DFT results

crystal, symmetry, theory, result, observed
Na4CrO4, P-1, r2SCAN+U, calculated direct gap E_g^dir 2.00 eV, -
C₆H₁₀ClN₃, No. 15, r2SCAN+rVV10, atomic volume 9.5 Å3/atom, "volume 10.27 Å³/atom (273 K, diffraction)"
MgGaSb, No. 62, r2SCAN, zz component of the Mg electric-field-gradient tensor in its principal axis system 0.22 ×10²¹ V/m²; η of the EFG at Mg 0.40; absolute value of the nuclear quadrupole coupling constant of magnesium 1.05 MHz; highest-frequency Mg NQR line 0.306 MHz; zz component of the Ga electric-field-gradient tensor in its principal axis system -4.93 ×10²¹ V/m²; η of the EFG at Ga 0.11, -
BaSrPt₈B₂, No. 191, r2SCAN, occupation n_5p per Ba atom 5.9; DOS-weighted average of E − E_F over occupied Ba 5p states -12.94 eV; occupation n_5d per Pt atom 9.0; DOS-weighted average of E − E_F over occupied Pt 5d states -3.14 eV; occupation n_2p per B atom 2.6; DOS-weighted average of E − E_F over occupied B 2p states -5.04 eV, -
Y₂Zr₂S₇, No. 44, r2SCAN, zz component of the Y electric-field-gradient tensor in its principal axis system 9.37 ×10²¹ V/m²; η of the EFG at Y 0.72, -
NiCuP, No. 129, HSE06, calculated E_gap 0.00 eV, -
Cs₄Au₆Se₅, No. 157, r2SCAN+rVV10, d_NN(Au–Se) 2.43 Å; d_NN(Cs–Se) 3.54 Å, -
PbCuAsO₄, No. 2, r2SCAN, occupation n_4s per As atom 0.6; occupied As 4s band centre relative to the VBM -10.08 eV; occupation n_4p per As atom 1.2; occupied As 4p band centre relative to the VBM -6.31 eV; occupation n_2p per O atom 5.0; occupied O 2p band centre relative to the VBM -4.20 eV, -